Computed values

[PBEsol] CsCl-type BrCs(110) in Pm-3m, 9.0 Å film: ionization potential = 5.20 eV; vs lab value: BrCs (Pm-3m): ionisation energy 7.29 eV (photoelectric threshold)
[PBE+D3(BJ)] AsIn5P2Sb2(010) in Cm, 8.7 Å film: ionization potential = 4.75 eV
[r²SCAN] In4NSb3 in P-43m: average volume per atom = 29.2 Å^3/atom
[PBE] CHf2N3Ta2 in P-6m2, tungsten at the hafnium position, 1 in 8: substitutional energy = 3.39 eV
[WC] rock-salt VC in Fm-3m, (001) surface, 16.5 Å film: WF = 4.31 eV; vs lab value: VC (Fm-3m): work function 3.8 eV
[LDA] Ag2GeS3(100) in Cmc2_1, 17.5 Å film: calculated minimum direct band gap = 0.788 eV; vs lab value: bulk Ag2GeS3 (Cmc21): smallest direct gap 2.13 eV (powder, UV-vis diffuse reflectance)
[MACE-MPA-0 (machine-learned potential)] Co2Fe2NiPt in Amm2: wavenumber of the lowest-lying optical phonon at the Brillouin zone centre (negative if imaginary) = 121.9 cm-1
[SevenNet-0 (machine-learned potential)] AlInO3 in Cm: incompressibility = 96 GPa
[MACE-MPA-0 (machine-learned potential)] Pt3Au2Cu in C2/m: heat of formation = -0.04 eV atom⁻¹
[PBEsol] FH2La4N3 in P2/m (remark: doubtful): harmonic mean of the directional hole effective masses = 1.111 m₀
[AM05] ordered Cd0.5Hg0.5Te in P-4m2: E_mix (ref. HgTe and CdTe, both F-43m) = 4.763 meV atom⁻¹
[PBEsol] La2O6Se in C2/c (remark: doubtful): harmonic mean of the directional hole effective masses = 3.073 m₀